At the GFN1-xTB (tight binding) level, AlGaInP3 (space group P3m1, No. 156) shows a shear modulus (VRH average) of 33.78 GPa, a VRH Young's modulus of 87.39 GPa, a single-crystal elastic constant C11 of 119.7 GPa, a single-crystal elastic constant C12 of 46.48 GPa, a single-crystal elastic constant C13 of 41.98 GPa and a single-crystal elastic constant C33 of 135.6 GPa.
According to PET-OMAD-S (machine-learned potential), Si5Sn3 (space group P-4m2, No. 115) has a shear modulus (VRH average) of 31.67 GPa, a VRH Young's modulus of 81.48 GPa, a single-crystal elastic constant C11 of 112.2 GPa, a single-crystal elastic constant C12 of 29.73 GPa, a single-crystal elastic constant C13 of 48.76 GPa and a single-crystal elastic constant C33 of 92.93 GPa.
According to PET-OMat-S (machine-learned potential), Hf2ZrCN2 (space group P-3m1) has a shear modulus (VRH average) of 149.9 GPa, a VRH Young's modulus of 372.4 GPa, a single-crystal elastic constant C11 of 437.5 GPa, a single-crystal elastic constant C12 of 133.7 GPa, a single-crystal elastic constant C13 of 153.9 GPa and a single-crystal elastic constant C33 of 406.2 GPa.
According to DFT-PBEsol, rock-salt magnesium selenide (+5.4% [110]/[001] shear strain) has a shear modulus (VRH average) of 44.24 GPa, a VRH Young's modulus of 108.2 GPa, a strain energy of 7.920 meV/atom, a τ of 2.322 GPa and a Poisson's ratio (Hill) of 0.223.
According to DFT-PBEsol, cubic perovskite cesium calcium fluoride has a shear modulus (VRH average) of 29.45 GPa, a VRH Young's modulus of 74.76 GPa, a single-crystal elastic constant C11 of 109.0 GPa, a single-crystal elastic constant C12 of 26.45 GPa and a single-crystal elastic constant C44 of 23.44 GPa. As measured, CsCaF3 (Pm-3m) has a shear modulus of 30.6 GPa (Voigt average of measured elastic constants), a C11 of 102 GPa, a C12 of 25.3 GPa and a C44 of 25.5 GPa.
At the PET-OMAD-S (machine-learned potential) level, SiW (space group P-6m2, No. 187) shows a shear modulus (VRH average) of 95.80 GPa, a VRH Young's modulus of 251.3 GPa, a single-crystal elastic constant C11 of 270.8 GPa, a single-crystal elastic constant C12 of 144.4 GPa, a single-crystal elastic constant C13 of 229.8 GPa and a single-crystal elastic constant C33 of 410.5 GPa.
At the PET-OMat-S (machine-learned potential) level, CCdTi3 (space group Pm-3m, No. 221) shows a shear modulus (VRH average) of 97.85 GPa, a VRH Young's modulus of 238.3 GPa, a single-crystal elastic constant C11 of 292.6 GPa, a single-crystal elastic constant C12 of 64.82 GPa, a single-crystal elastic constant C44 of 88.41 GPa and a Poisson's ratio (Hill) of 0.218.
According to PET-OMAD-S (machine-learned potential), fluorite-type AuIn2 (at a pressure of 4 GPa) has a shear modulus (VRH average) of 19.64 GPa, a VRH Young's modulus of 54.96 GPa, a single-crystal elastic constant C11 of 113.5 GPa, a single-crystal elastic constant C12 of 79.16 GPa, a single-crystal elastic constant C44 of 21.48 GPa and a Poisson's ratio (Hill) of 0.399.
According to SevenNet-l3i5 (machine-learned potential), La2Se2S (space group P-3m1) (remark: doubtful: it relaxed to a cell whose proportions differ from the given one's by over 8%) has a shear modulus (VRH average) of 11.47 GPa, a VRH Young's modulus of 32.33 GPa, a single-crystal elastic constant C11 of 76.08 GPa, a single-crystal elastic constant C12 of 57.36 GPa, a single-crystal elastic constant C13 of 50.20 GPa and a single-crystal elastic constant C33 of 68.43 GPa.
At the PET-OMAD-S (machine-learned potential) level, IrPd (space group P4/mmm, No. 123) shows a shear modulus (VRH average) of 127.1 GPa, a VRH Young's modulus of 330.8 GPa, a highest Γ-point phonon frequency of the simulation cell of 238.6 cm-1, a mixing energy relative to Pd and Ir in the Fm-3m structure of 173.8 meV/atom, a Poisson's ratio (Hill) of 0.301 and a polycrystalline longitudinal elastic wave velocity vl of 5.054 km s⁻¹.
At the DFT-PBEsol level, InN (indium nitride) (at a pressure of 1.5 GPa) shows a shear modulus (VRH average) of 53.39 GPa, a VRH Young's modulus of 142.3 GPa, a single-crystal elastic constant C11 of 220.3 GPa, a single-crystal elastic constant C12 of 113.9 GPa, a single-crystal elastic constant C13 of 95.19 GPa and a single-crystal elastic constant C33 of 228.3 GPa. Experiment gives InN (P63mc) a C11 of 225 GPa (film, grazing-incidence inelastic x-ray scattering), a C13 of 108 GPa (film, grazing-incidence inelastic x-ray scattering) and a C33 of 265 GPa (film, grazing-incidence inelastic x-ray scattering). Experiment gives InN (wurtzite, P63mc) at ambient pressure a C12 of 104 GPa (300 K).
According to MACE-MPA-0 (machine-learned potential), B2TaTi (space group P4/mmm, No. 123) (constrained to the TiTaC2 lattice) has a shear modulus (VRH average) of 174.1 GPa, a VRH Young's modulus of 456.2 GPa, a single-crystal elastic constant C11 of 622.3 GPa, a single-crystal elastic constant C12 of 394.7 GPa, a single-crystal elastic constant C13 of 182.5 GPa and a single-crystal elastic constant C33 of 841.0 GPa.
According to MACE-MPA-0 (machine-learned potential), NiCuSn (space group I4mm) has a shear modulus (VRH average) of 35.05 GPa, a VRH Young's modulus of 95.58 GPa, a single-crystal elastic constant C11 of 127.3 GPa, a single-crystal elastic constant C12 of 104.7 GPa, a single-crystal elastic constant C13 of 93.77 GPa and a single-crystal elastic constant C33 of 244.8 GPa.
According to DFT-PBEsol, NaI (sodium iodide) (space group Fm-3m, No. 225) has a shear modulus (VRH average) of 9.38 GPa, a VRH Young's modulus of 23.90 GPa, a single-crystal elastic constant C11 of 37.37 GPa, a single-crystal elastic constant C12 of 7.69 GPa and a single-crystal elastic constant C44 of 6.84 GPa. Experiment gives it a shear modulus of 8.4 GPa, a Young's modulus of 22 GPa, a C11 of 30.07 GPa (cubic, single crystal, 300 K), a C12 of 9 GPa (cubic, single crystal, 298 K) and a C44 of 7.37 GPa (single crystal, 293 K, ultrasonic).
At the DFT-PBEsol level, GaHSnSr (space group P3m1, No. 156) shows a shear modulus (VRH average) of 33.88 GPa, a VRH Young's modulus of 80.95 GPa, a single-crystal elastic constant C11 of 117.5 GPa, a single-crystal elastic constant C12 of 29.52 GPa and a single-crystal elastic constant C13 of 20.20 GPa.
At the DFT-PBEsol level, rock-salt strontium oxide shows a shear modulus (VRH average) of 59.48 GPa, a VRH Young's modulus of 147.3 GPa, a single-crystal elastic constant C11 of 185.6 GPa, a single-crystal elastic constant C12 of 47.96 GPa and a single-crystal elastic constant C44 of 53.96 GPa. In the lab, it shows a shear modulus of 58.7 GPa, a Young's modulus of 142.3 GPa (300 K, Hill average of single-crystal elastic constants), a C11 of 170 GPa (298 K), a C12 of 43.5 GPa (rock salt, single crystal) and a C44 of 56 GPa (NaCl type, single crystal, 298 K, adiabatic).
At the PET-OMAD-S (machine-learned potential) level, alpha-silver gallium oxide (space group R-3m, No. 166) shows a shear modulus (VRH average) of 46.18 GPa, a VRH Young's modulus of 125.5 GPa, a single-crystal elastic constant C11 of 233.2 GPa, a single-crystal elastic constant C12 of 84.61 GPa, a single-crystal elastic constant C13 of 77.93 GPa and a single-crystal elastic constant C33 of 418.9 GPa.
At the MACE-MPA-0 (machine-learned potential) level, Al2CuRh (space group P4/mmm, No. 123) shows a shear modulus (VRH average) of 64.85 GPa, a VRH Young's modulus of 170.2 GPa, a single-crystal elastic constant C11 of 195.2 GPa, a single-crystal elastic constant C12 of 126.5 GPa, a single-crystal elastic constant C13 of 124.1 GPa and a single-crystal elastic constant C33 of 222.7 GPa.
According to PET-OMAD-S (machine-learned potential), Cd4SSe3 (space group Cm, No. 8) has a shear modulus (VRH average) of 14.75 GPa, a VRH Young's modulus of 40.48 GPa, a highest Γ-point phonon frequency of the simulation cell of 257.4 cm-1, a ΔE_mix vs. P63mc CdSe and P63mc CdS of 4.371 meV/atom, a Poisson's ratio (Hill) of 0.372 and a polycrystalline longitudinal elastic wave velocity vl of 3.639 km s⁻¹.
According to PET-OMAD-S (machine-learned potential), rhombohedral bismuth (at a pressure of 2 GPa) has a shear modulus (VRH average) of 15.75 GPa, a VRH Young's modulus of 42.31 GPa, a single-crystal elastic constant C11 of 73.86 GPa, a single-crystal elastic constant C12 of 31.79 GPa, a single-crystal elastic constant C13 of 37.20 GPa and a single-crystal elastic constant C33 of 50.72 GPa. Experiment gives Bi (R-3m) a C11 of 63.4 GPa (at 290 K, by ultrasonic pulse echo overlap, on a single crystal). Experiment gives Bi (R-3m) at ambient pressure a shear modulus of 12 GPa, a Young's modulus of 31.7 GPa (298 K) and a C13 of 24.7 GPa (single crystal, 295 K). Experiment gives Bi (trigonal, R-3m) at ambient pressure a C12 of 24.9 GPa (single crystal, 298 K, adiabatic) and a C33 of 38.1 GPa (single crystal, 293 K, ultrasonic).
According to PET-OMAD-S (machine-learned potential), In3PSb2 (space group Imm2, No. 44) has a shear modulus (VRH average) of 21.16 GPa, a VRH Young's modulus of 55.20 GPa, a Poisson's ratio (Hill) of 0.304, a hardness (Vickers, empirical estimate) of 3.195 GPa, a polycrystalline longitudinal elastic wave velocity vl of 3.701 km s⁻¹ and a polycrystalline shear wave velocity of 1.962 km s⁻¹.
According to DFT-PBEsol, GaIn3N4 (space group P-4m2, No. 115) has a shear modulus (VRH average) of 61.20 GPa, a VRH Young's modulus of 161.0 GPa, a single-crystal elastic constant C11 of 246.3 GPa, a single-crystal elastic constant C12 of 64.39 GPa, a single-crystal elastic constant C13 of 122.8 GPa and a single-crystal elastic constant C33 of 195.3 GPa.
According to DFT-PBE, orthorhombic CaCl2 (space group Pnnm) has a shear modulus (VRH average) of 12.11 GPa, a VRH Young's modulus of 30.80 GPa, a Poisson's ratio (Hill) of 0.271, a polycrystalline longitudinal elastic wave velocity vl of 4.266 km s⁻¹ and a polycrystalline shear wave velocity of 2.390 km s⁻¹.
At the PET-OMAD-S (machine-learned potential) level, AgInSe2 (silver indium selenide) (space group R-3m, No. 166) shows a shear modulus (VRH average) of 24.09 GPa, a VRH Young's modulus of 64.73 GPa, a single-crystal elastic constant C11 of 105.2 GPa, a single-crystal elastic constant C12 of 50.29 GPa, a single-crystal elastic constant C13 of 54.99 GPa and a single-crystal elastic constant C33 of 89.99 GPa.